PBEsol run on monoclinic Cu3Al5 (space group C2/m, #12), at 16 GPa finished: average volume per atom = 12.6 A^3/atom
PBEsol run on orthorhombic V2MoSn (space group Ama2, #40), -0.75% biaxial strain in the (010) plane finished: average volume per atom = 15.1 A^3/atom
r2SCAN run on cubic Sn3P4 (space group P-43m, #215) finished: average volume per atom = 25.2 A^3/atom
MACE-MPA-0 (machine-learned potential) run on tetragonal BeZnTe2 (space group I-42d, #122) finished: average volume per atom = 26.2 A^3/atom
PBEsol run on Zr4V5 (space group I4/mmm), no spin finished: average volume per atom = 16.9 A^3/atom
PBEsol run on hexagonal Ni7Sb (space group P-6m2, #187) finished: average volume per atom = 11.4 A^3/atom
r²SCAN+D3(BJ) run on monoclinic C7H8As2O2 (space group Cc, #9) finished: average volume per atom = 10.8 A^3/atom
PBEsol run on rhombohedral Ti5Pt4NiGe5 (space group R3m, #160), at 1.5 GPa finished: average volume per atom = 16.6 A^3/atom
PET-MAD-S 1.6 (machine-learned potential) run on rhombohedral AuAg6 (space group R-3m, #166), at 10 GPa finished: average volume per atom = 16.1 A^3/atom
r²SCAN+rVV10 run on orthorhombic Pt3AgCu2Al2 (space group Pmmm, #47) finished: average volume per atom = 13.9 A^3/atom
r2SCAN run on monoclinic ordered Hg0.5Zn0.5S0.5Se0.5 (space group P2/m, #10) finished: average volume per atom = 20.1 A^3/atom
SCAN+rVV10 run on trigonal Ge3Cl4Br2 (space group P-3m1, #164) finished: average volume per atom = 26.4 A^3/atom
PET-OMat-S (machine-learned potential) run on trigonal La9Ru2Sn3 (space group P-3m1, #164) finished: average volume per atom = 32.5 A^3/atom
PET-OMat-S (machine-learned potential) run on monoclinic LiSeAsS (space group Cm, #8) finished: average volume per atom = 21.0 A^3/atom
PBEsol run on monoclinic Au2CuSn4 (space group C2/m, #12), at 1.5 GPa finished: average volume per atom = 21.6 A^3/atom
r2SCAN run on tetragonal ordered Pt5Al0.5Ga0.5As (space group I4/mmm, #139) finished: average volume per atom = 15.7 A^3/atom
PBEsol run on orthorhombic Zr4Ti2BSb2 (space group Amm2, #38), +2% biaxial strain in the (100) plane finished: average volume per atom = 19.1 A^3/atom
PET-OMat-S (machine-learned potential) run on cubic PdAl2 (space group Fm-3m, #225) finished: average volume per atom = 17.5 A^3/atom
PBEsol run on tetragonal Au3Cu (space group I4/mmm, #139) finished: average volume per atom = 15.7 A^3/atom [experimental value: Au3Cu (Pm-3m): volume = 15.58 Å³/atom (diffraction)]
PBEsol run on orthorhombic Mn2NiPdAl4 (space group Pmmm, #47) finished: average volume per atom = 12.7 A^3/atom
r2SCAN run on Rb2ZrBr5Cl (space group I4mm) finished: average volume per atom = 33.9 A^3/atom
PET-OMAD-S (machine-learned potential) run on Pb2MgSSe2 (space group I4mm) finished: average volume per atom = 25.1 A^3/atom
PBEsol run on SnSi2O6 (space group C222) finished: average volume per atom = 16.3 A^3/atom
MACE-MPA-0 (machine-learned potential) run on monoclinic TiCo5 (space group Cm, #8) finished: average volume per atom = 11.6 A^3/atom
HSE06+D3(BJ) run on α-SnO (space group P4/nmm), -1.2% uniaxial strain along [110] finished: average volume per atom = 16.4 A^3/atom [experimental value: unstrained SnO (P4/nmm): volume = 17.46 Å³/atom (diffraction)]
PBEsol run on hexagonal ZrO (space group P-62m, #189), +0.5% biaxial strain in the (0001) plane finished: average volume per atom = 12.6 A^3/atom [experimental value: unstrained ZrO (Fm-3m): volume = 12.33 Å³/atom (diffraction)]
LDA run on chalcopyrite MgSiAs2, -3% biaxial strain in the (100) plane finished: average volume per atom = 22.5 A^3/atom
PBEsol run on tetragonal AlFeNi2C (space group P4/mmm, #123) finished: average volume per atom = 10.3 A^3/atom
r²SCAN+D3(BJ) run on trigonal Hf2Sn3Te10 (space group P-3m1, #164), +2% biaxial strain in the (0001) plane finished: average volume per atom = 32.5 A^3/atom
PBEsol run on orthorhombic Rb3AgH4 (space group Imm2, #44) finished: average volume per atom = 21.4 A^3/atom
r2SCAN run on LiMgIr8Zn2Ga4 (space group I4/mmm) finished: average volume per atom = 13.6 A^3/atom
SevenNet-l3i5 (machine-learned potential) run on monoclinic La2Zr2O7 (space group C2/m, #12), +1.5% biaxial strain in the (001) plane finished: average volume per atom = 18.9 A^3/atom [experimental value: unstrained La2Zr2O7 (Fd-3m): volume = 14.26 Å³/atom (diffraction)]